Computed values

The (100) surface of Sr2CdAs2 [Cmc21] (4.4 Å film) was studied in r2SCAN+D3(BJ)-ATM, where its calculated Eg equals 0.5 eV.

Within r2SCAN, hexagonal Cu2PdY3Mg3 [P-62m, #189] is found to have a calculated Eg of 0.0 eV.

The (11-20) surface of BaPd2Au [R-3m] (11.6 Å film) was studied in v2-sregTM, where its calculated Eg equals 0.0 eV.

Within HSE06, a trigonal Zn2CdSe3(10-10) slab [P31m, #157] (12.2 Å film) is found to have a calculated Eg of 2.5 eV.

Within HSE06, a monoclinic Al3Pt2La2Mg(010) slab [Cm, #8] (10.8 Å film) is found to have a calculated Eg of 0.0 eV.

Within HISS, orthorhombic Hf2CuLaN4 [Cmcm, #63] is found to have a calculated Eg of 1.5 eV.

An ultrathin sheet of rhombohedral silicon monophosphide [R-3m, #166] (3 layers) was studied in GLLB-SC, where its calculated Eg equals 1.8 eV. When bulk SiP (Cmc21) is measured, the band gap is 1.71 eV.

an orthorhombic AgCaSb(010) slab [Pnma, #62] (4.6 Å film) was studied in HSE12, where its calculated Eg equals 1.2 eV.

monoclinic AcLi3AsP [C2/m, #12] was studied in r2SCAN+D3(BJ)-ATM, where its calculated Eg equals 1.0 eV.

Within optB86b-vdW, an orthorhombic plutonium(010) slab [Fddd, #70] (6.9 Å film) is found to have a calculated Eg of 0.0 eV. When bulk Pu (γ, orthorhombic, Fddd) is measured, the band gap is 0 eV (metallic, no gap).

orthorhombic IrV11 [Immm, #71] was studied in vdW-DF-C09, where its calculated Eg equals 0.0 eV.

Within PBEsol, the (101) surface of Ti4Co5Cu [P4/mmm] (8.7 Å film) is found to have a calculated Eg of 0.0 eV.

orthorhombic CuAg2Li3 [Amm2, #38] was studied in r2SCAN+SOC, where its calculated Eg equals 0.0 eV.

Within HSE06, Pd3PtSi8 [C2/m] is found to have a calculated Eg of 0.0 eV.

Within r2SCAN, a cubic Ni3Sb(111) slab [Pm-3m, #221] (4.2 Å film) is found to have a calculated Eg of 0.0 eV.

Within LDA, a rhombohedral Sn4AgCo2(10-11) slab [R-3m, #166] (3.6 Å film) is found to have a calculated Eg of 0.0 eV.